Within DFT (LDA), MgTi2Nb (space group P4/mmm) is found to have a density of states within about 0.2 eV of the Fermi level of 1.299 states/eV per atom and a mean Fermi velocity of 2.604 10⁵ m/s. Within MS0, BaZnAl3 (space group I-4m2) (remark: doubtful: it includes the strain energy of another functional's geometry) is found to have a formation energy of -0.29 eV/atom. Si substituting for Ge in TiRh4Zn2Ge (space group P4/mmm) (1 in 4) was studied in DFT-PBEsol, where its substitution energy equals -0.70 eV. Au3Ag2 (space group I4/mmm) was studied in DFT-PBEsol, where its lowest optical phonon at the zone centre (negative if imaginary) equals 50.19 cm⁻¹. Within DFT-r2SCAN, Ba2La2CuAgO8 (space group Amm2) is found to have a volume of 14.8 Å³/atom. Within DFT-PBEsol, the (110) facet of Hf3Co2Cu (space group P4/mmm) (slab thickness = 4.4 Å) is found to have a calculated band gap of 0.00 eV. The (100) facet of IrB (space group Cmcm) (slab thickness = 6.0 Å) was studied in DFT-r2SCAN, where its mean distance to the nearest neighbour equals 2.064 Å, its distance between the film's outermost nuclei equals 3.862 Å and its shortest distance between two atoms equals 2.050 Å. The (100) facet of SnS (space group I4/m) (slab thickness = 11.1 Å) was studied in LAK, where its electron affinity equals 3.68 eV. In experiments on SnS (orthorhombic (GeS-type, Pnma)), the electron affinity is 3.78 eV ((100) face, photoemission plus optical absorption). Within DFT-r2SCAN, IrCu3 (space group P63/mmc) is found to have a calculated band gap of 0.00 eV. A thin (010)-oriented layer of VCr (t_film ≈ 10 Å, surface ∥ parent {110}_cubic, outermost Cr → W) was studied in vdW-DF3-opt2, where its work function equals 5.27 eV. The (010) surface of Bi2InS4Cl (space group C2/m) (7.8 Å film) was studied in DFT-PBEsol, where its ionization potential equals 6.24 eV. The (100) surface of MnCo5Ga2 (space group I4/mmm) (10.0 Å film) was studied in DFT-r2SCAN, where its magnetic moment equals 1.34 μB/atom. Within r²SCAN+D3(BJ), chalcopyrite CuInSe2 is found to have a volume of 24.2 Å³/atom. Experimentally, it has a volume of 24.30 Å³/atom (293 K, diffraction). Within HISS+SOC, a sheet of Ag2HfCl6 (space group P-31m) (2 layers) is found to have a calculated smallest direct gap of 4.936 eV. A neutral Pt-on-Se antisite (site 1 of 4) in Pt4SSe4Te3 (space group Pm) (24-atom cell) was studied in rVV10, where its density of states within about 0.4 eV of the Fermi level equals 0.325 states/eV per atom. Within DFT-HSE06, the (11-20) facet of ordered Mg0.4Cd0.6S0.6Te0.4 (space group R3m) (slab thickness = 6.4 Å) is found to have a calculated smallest direct gap of 2.596 eV. Within optPBE-vdW, a neutral Cr vacancy in WCr2 (space group Fd-3m) (24-atom cell) is found to have a density of states within about 0.4 eV of the Fermi level of 1.192 states/eV per atom. Within WC, the (11-20) surface of La2AsSb (space group P63/mmc) (8.8 Å film) is found to have an electron affinity of 2.97 eV. Within BEEF-vdW, the (010) surface of Ca2NiCuSn4 (space group Amm2) (4.4 Å film) (remark: doubtful: it includes the strain energy of another functional's geometry) is found to have a surface energy of 0.62 J/m2. Within DFT-r2SCAN, substitutional Ge on the Tl site (Ge_Tl) (8-fold site) in shandite-type Pd3Tl2S2 (1 of 8 replaced) is found to have a lattice constant a of 5.846 Å, a lattice constant c of 14.09 Å, a mean distance from the doped site to its 8 nearest neighbours of 2.909 Å and a change in volume per atom of -1.854 %. Substitutional N on the S site (N_S) (site 2 of 3) in Zr2TiS6 (space group P-3m1) (1 of 24 replaced) was studied in HSE06+D3(BJ), where its calculated widest gap near the Fermi level equals 0.613 eV and its calculated gap between filled and empty levels equals 0.000 eV. Within DFT-HSE06, Ga2AlAs3 (space group C2) is found to have a formation energy of -0.52 eV/atom. Within PET-OMAD-S+D3(BJ) (machine-learned potential), As substituting for Si (site 4 of 5) in Si4C (space group C2) (1 in 32) is found to have a substitution energy of 1.38 eV. The (11-20) surface of YNi4ZnSn2 (space group R-3m) (8.4 Å film) was studied in GAM, where its work function equals 4.11 eV.